DFT results

Within r2SCAN meta-GGA, antifluorite Li2O is found to have a frequency of the lowest Γ-point optical mode (negative values denote imaginary frequencies) of 459.7 cm-1, a mean high-frequency relative permittivity of 2.736, a zero-frequency electronic refractive index (directional average) of 1.654 and an optical birefringence (extraordinary minus ordinary) of 0.000. When it is measured, the electronic permittivity is 2.68 (infrared reflectivity) and the refractive index is 1.64 (at 590 nm). PtTa2S4Se2 (C2/m) was studied in rVV10, where its frequency of the lowest Γ-point optical mode (negative values denote imaginary frequencies) equals 53.93 cm-1.